Calculated properties

Within r2SCAN meta-GGA, hexagonal ZrNbGa (P63/mmc) is found to have a formation energy of -0.45 eV/atom.
Within r²SCAN+U+rVV10, CuMn3Br8 (C2/m) is found to have a formation energy of -1.03 eV/atom.
tetragonal HfCo2Si2 (I4/mmm) was studied in r2SCAN meta-GGA, where its formation energy equals -0.69 eV/atom.
In the lab, ZnAs2 (P21/c) shows a formation enthalpy of -7.6 kcal/mol (298 K). Within r²SCAN+rVV10, ZnAs2 (P21/c) is found to have a formation energy of -0.20 eV/atom.
Within r2SCAN meta-GGA, n = 2 Ruddlesden–Popper Sr3Ti2O7 is found to have a formation energy of -3.40 eV/atom.
Within HSE06 hybrid DFT, orthorhombic Hg3V2O8 (Cmce) is found to have a formation energy of -1.43 eV/atom.
Within r2SCAN meta-GGA, tetragonal Ti2SnO6 (P42/mnm) (no spin) is found to have a formation energy of -2.81 eV/atom.
β-BaB4O7 was studied in r2SCAN meta-GGA, where its formation energy equals -2.81 eV/atom.
Within r2SCAN meta-GGA, monoclinic Th2Ta3Si4 (P21/c) is found to have a formation energy of -0.68 eV/atom.
tetragonal Sr2LaFe2O7 (I4/mmm) was studied in r²SCAN+U, where its formation energy equals -2.65 eV/atom.
rhombohedral Ni3Hg2S2 (R-3m) was studied in r2SCAN meta-GGA, where its formation energy equals -0.29 eV/atom.
In the lab, Ni2B (I4/mcm) shows a formation enthalpy of -63.8 kJ/mol (tetragonal, 298 K). Within r2SCAN meta-GGA, Ni2B (I4/mcm) is found to have a formation energy of -0.29 eV/atom.
Th4SbTe3 (P4/mmm) was studied in r²SCAN+rVV10, where its formation energy equals -1.21 eV/atom.
Within r²SCAN+rVV10, LiSr3Al (Cmcm) is found to have a formation energy of -0.07 eV/atom.
Experimentally, YRh2 (Fd-3m) has a formation enthalpy of -196 kJ/mol (by direct-synthesis calorimetry). Within r2SCAN meta-GGA, cubic Laves phase YRh2 is found to have a formation energy of -0.77 eV/atom.
As measured, MgS (Fm-3m) has a formation enthalpy of -84.39 kcal/mol (298 K). cubic MgS (F-43m) was studied in r²SCAN+rVV10, where its formation energy equals -1.64 eV/atom.
orthorhombic TiV2O6 (Pbcn) was studied in r²SCAN+U, where its formation energy equals -2.72 eV/atom.
AgAlTe2 (Ibam) was studied in r²SCAN+rVV10, where its formation energy equals -0.35 eV/atom.
Pm3Er (P63/mmc) was studied in DFT (PBEsol), where its formation energy equals 0.02 eV/atom.
Within DFT (PBEsol), TiNbO4 (Cmmm) is found to have a formation energy of -2.86 eV/atom.
When PtSi (Pnma) is measured, the formation enthalpy is -120 kJ/mol (298.15 K). orthorhombic PtSi (P212121) was studied in r2SCAN meta-GGA, where its formation energy equals -0.69 eV/atom.
Within r2SCAN meta-GGA, hexagonal ScGaO3 (P63cm) is found to have a formation energy of -2.97 eV/atom.
Sr2CoN2 (I4/mmm) was studied in r2SCAN meta-GGA, where its formation energy equals -0.69 eV/atom.
Within r²SCAN+U, tetragonal Sr2GdCu2TaO8 (I4/mcm) is found to have a formation energy of -2.73 eV/atom.
Within r²SCAN0, triclinic Ba3Ga4O9 (P-1) is found to have a formation energy of -2.57 eV/atom.
orthorhombic GeIrO4 (Cmmm) was studied in r2SCAN meta-GGA, where its formation energy equals -1.28 eV/atom.
Within r2SCAN meta-GGA, cubic BaSrZnWO6 (F-43m) is found to have a formation energy of -2.69 eV/atom.
Within r2SCAN meta-GGA, Y2HgTe (Cmcm) is found to have a formation energy of -1.08 eV/atom.
Within HSE06+D3, tetragonal CuAlTe2 (I-42d) is found to have a formation energy of -0.41 eV/atom.
Ca3MgSe4 (Pm-3m) was studied in r²SCAN+rVV10, where its formation energy equals -2.08 eV/atom.
Within optB86b-vdW, Y2InSi2 (P4/mbm) is found to have a formation energy of -0.72 eV/atom.
Measurements on FeWO4 (P2/c) find a formation enthalpy of -1184 kJ/mol (298 K). Within r²SCAN+U, triclinic FeWO4 (P-1) is found to have a formation energy of -2.04 eV/atom.